## IrIn2 (Fm-3m)
DFT (PBEsol) results
lowest optical phonon at the zone centre (negative if imaginary): 146.4 cm⁻¹
electron-phonon coupling constant λ: 0.329
electrons' mean free path at 300 K: 14.33 nm

## vacancy-ordered double perovskite Rb2TiCl6 (Fm-3m)
vdW-DF-cx results
volume: 27 Å³/atom
experiment: volume = 27.13 Å³/atom (diffraction)

## ZnGaAlSeTe3 (P1)
HSE12 results
remark: without LO-TO splitting
top optical phonon: 344 cm-1

## ordered Hg0.5Zn0.5Se (P-4m2), at 1.5 GPa
DFT (LDA) results
volume: 24 Å³/atom

## Sc3Tl2InSe6 (C2/m)
DFT (LDA) results
energy of formation: -1.2 eV/atom

## CdZn3Se3Te (Cm), +3% uniaxial strain along [001]
TASK results
calculated smallest direct gap: 1.568 eV

## Ga4NAs3 (Amm2)
DFT (r2SCAN) results
density: 5.478 g/cm³
mean distance to the nearest neighbour: 2.213 Å
lattice constant a: 3.813 Å
lattice constant b: 7.642 Å
lattice constant c: 10.77 Å
mean distance from the Ga site to its first shell of neighbours: 2.237 Å

## Ti3TaC2As2 (P3m1)
DFT (PBEsol) results
remark: doubtful: the average over energy may be far from the value at the Fermi level itself, and can even change the other way
density of states within about 0.2 eV of the Fermi level: 0.514 states/eV per atom

## Zn3S2Se (I-4m2), -1.5% biaxial strain in the (100) plane
hybrid DFT (HSE06) results
calculated smallest direct gap: 2.951 eV

## PrAuSn (P63mc)
DFT (PBEsol) results
net moment: 0.7 μB/atom

## MgMoCl6 (R-3)
DFT (r2SCAN) results
elastic constant C13: 20.58 GPa
elastic constant C33: 70.05 GPa
elastic constant C44: 25.97 GPa
largest spin moment on one atom: 1.546 μB
Poisson's ratio (Hill average): 0.211
longitudinal speed of sound in a polycrystal: 4.403 km/s

## ZrNbSi2Sb2 (P4mm)
rev-vdW-DF2 results
energy of formation: -0.5 eV/atom

## BaCa2PSb (P4mm)
DD-r2SCANH results
calculated smallest direct gap: 2.687 eV

## AgBO2 (C2/m)
DFT (PBEsol) results
mean distance from Ag to its 2 nearest neighbours: 2.145 Å

## HfPdAgAl (F-43m), at 5 GPa
SevenNet-0 (machine-learned potential) results
remark: without LO-TO splitting
top optical phonon: 243 cm-1

## ScGa2N3 (Imm2)
DFT (PBEsol) results
calculated smallest direct gap: 2.646 eV

## K4IBrCl2F4 (Amm2), -4.5% biaxial strain in the (001) plane, other dimensions held
DFT (r2SCAN) results
energy relative to the unstrained cell: 18.55 meV/atom
mean in-plane stress, positive in tension: -3.127 GPa

## V4N (Cmmm)
hybrid DFT (HSE06) results
calculated band gap: 0.0 eV

## Hf2ZrGa3 (Cmmm)
hybrid DFT (HSE06) results
elastic Debye temperature: 320.8 K

## BaAgSO (Pmmm)
DFT (LDA) results
remark: doubtful: the cell and its end members may not have kept one structure
energy of mixing from BaAgO2 and BaAgS2 in the P4/mmm structure: 204.3 meV/atom

## ScZn2Al (P4/mmm), on the lattice of ScZn2Ga
DFT (PBEsol) results
phonon-limited resistivity at 300 K: 14 μΩ cm

## ScAg (Cmcm)
PET-OMAD-S (machine-learned potential) results
energy of formation: -0.2 eV/atom
experiment: ScAg (Pm-3m): formation enthalpy = -52.5 kJ/mol, or -0.272 eV/atom

## VMoSi2 (Pmm2)
DFT (LDA) results
density of states within about 0.2 eV of the Fermi level: 0.661 states/eV per atom
mean Fermi velocity: 3.766 10⁵ m/s

## Ti2RuAgAl2 (P-6m2)
PET-OMAD-S (machine-learned potential) results
bulk modulus: 140 GPa

## BaPbHf2O6 (Imm2)
DFT (LDA) results
remark: doubtful: it includes the strain energy of another functional's geometry
energy of formation: -3.3 eV/atom

## LuIn2Al (P4/mmm)
DFT (r2SCAN) results
remark: doubtful
mean Fermi velocity: 6.960 10⁵ m/s

## MgZrF6 (Fm-3m)
HSE06+BSE results
binding energy of the lowest direct exciton: 3.649 eV
energy of the lowest bright exciton: 6.615 eV
refractive index at 589 nm with excitons: 1.462

## Ca2Al2Se5 (P-3m1)
rev-vdW-DF2 results
energy of formation: -1.4 eV/atom

## PbS2 (I4/mcm), +3.6% uniaxial strain along [100]
DFT (PBEsol) results
volume: 23 Å³/atom

## VSiGe (P3212)
AM05 results
volume: 13 Å³/atom

## Mg2Sc2Zn (I4/mmm)
PET-MAD-S 1.6 (machine-learned potential) results
remark: doubtful: it relaxed to a cell whose proportions differ from the given one's by over 8%
volume: 21 Å³/atom

## Cd4Bi (P-3m1)
DFT (r2SCAN) results
remark: without LO-TO splitting
top optical phonon: 133 cm-1